Measurements on unstrained PbCl2 (Pnma) find a volume of 25.91 Å³/atom (diffraction). When lead dichloride (P2_1/m) (+1% biaxial strain in the (100) plane) is calculated with vdW-DF2, the average volume per atom is 32 Å³ per atom.
When H4GeNCl3 (R3) (at 1 GPa) is calculated with r2SCAN+D3(BJ), the average volume per atom is 17 Å³ per atom.
We ran r2SCAN+D3(BJ)-ATM on SrCaSnO4 (Pmc21) and found that its average volume per atom is 14 Å³ per atom.
When WTe3Se8 (R-3m) (at 4 GPa) is calculated with rVV10, the average volume per atom is 26 Å³ per atom.
We ran MACE-MPA-0+D3(BJ) (machine-learned potential) on Cd2MgO3 (Cc) and found that its average volume per atom is 15 Å³ per atom.
We ran r2SCAN+SOC on NbW3 (Immm) and found that its average volume per atom is 16 Å³ per atom.
When MoSi8W2Zr (Pmmm) is calculated with r2SCAN, the average volume per atom is 14 Å³ per atom.
We ran r2SCAN on wurtzite magnesium selenide (P6_3mc) and found that its average volume per atom is 26 Å³ per atom.
Experimentally, ScSi2 (P6/mmm) has a volume of 14.97 Å³/atom (diffraction). When ScSi2 (I41/amd) is calculated with WC, the average volume per atom is 17 Å³ per atom.
We ran MACE-MPA-0 (machine-learned potential) on CsRbLi2I4 (Imm2) (+1% biaxial strain in the (100) plane) and found that its average volume per atom is 43 Å³ per atom.
When AsPPdRb2 (P2_1/m) (-2.4% biaxial strain in the (001) plane) is calculated with PET-MAD-S 1.6 (machine-learned potential), the average volume per atom is 29 Å³ per atom.
Measurements on SiC (P3m1) at ambient pressure find a volume of 10.34 Å³/atom (diffraction). We ran HSEsol on 10H-silicon carbide (P3m1) (at 8 GPa) and found that its average volume per atom is 10 Å³ per atom.